Formula  Symmetry  System  Functional  Remark  Result  experimental value
Mg3ZnO4  R-3m  -  DD-r2SCANH  -  calculated direct band gap 6.782 eV  -
Mg2Cd2HgTe5  Imm2  +0.8% biaxial strain in the (100) plane  ωB97X  doubtful: the k-mesh, or the interpolation on it, may be too coarse  calculated direct band gap 6.260 eV  -
β-BeO  -  +1.5% uniaxial strain along [100]  r2SCAN+D3(BJ)  -  calculated direct band gap 8.157 eV  unstrained BeO (P63mc): band gap = 10.6 eV
MgZnO2  Cmmm  +1.5% biaxial strain in the (001) plane, other dimensions held  r2SCAN  -  calculated direct band gap 2.547 eV  MgZnO2 (alloy, P63mc): band gap = 4.5 eV (film)
CaPbTe2  P4/mmm  -  LDA  -  calculated direct band gap 0.952 eV  -
AgInSTe  I212121  -  evGW0@r2SCAN  -  calculated direct band gap 1.004 eV  -
InAlN2  P3m1  -1.6% uniaxial strain along [1-100]  LDA  -  calculated direct band gap 0.880 eV  Al0.5In0.5N (alloy, wurtzite, P63mc): optical gap = 2.56 eV (film, sputtered on sapphire, degenerate n-type 10^20-10^21 cm-3, Burstein-Moss shifted)
galena (PbS)  Fm-3m  +2% biaxial strain in the (111) plane  r2SCAN0  -  calculated direct band gap 1.680 eV; strain energy Es 5.221 meV/atom; direction-averaged in-plane stress σip (positive for tension) 1.678 GPa  unstrained PbS (rocksalt, Fm-3m): smallest direct gap = 0.41 eV (300 K, direct)
SbNO  I212121  -  HSEsol  -  calculated direct band gap 2.882 eV  -
In3GaN4  R3m  -  HSE06  -  calculated direct band gap 0.784 eV  -
In3Ga2P5  Imm2  -  r2SCANh  -  calculated direct band gap 1.835 eV  -
Ga2TeS  P-3m1  +4.5% shear strain between [1-100] and [0001]  SOGGA11  -  calculated direct band gap 1.011 eV  -
AlSnTe3  P-31m  +2% biaxial strain in the (0001) plane  RS-DDH  -  calculated direct band gap 1.065 eV  -
BiAsTe3  P21/m  -  PBE0-1/3  doubtful: the k-mesh, or the interpolation on it, may be too coarse  calculated direct band gap 1.902 eV  -
polar orthorhombic ZrO2  -  +1% biaxial strain in the (010) plane, other dimensions held  DSH  -  calculated direct band gap 6.598 eV  unstrained ZrO2 (monoclinic, P21/c): smallest direct gap = 5.3 eV (electron energy loss spectroscopy)
GaAl3PAs3  R3m  -  TPSS  -  calculated direct band gap 1.477 eV  -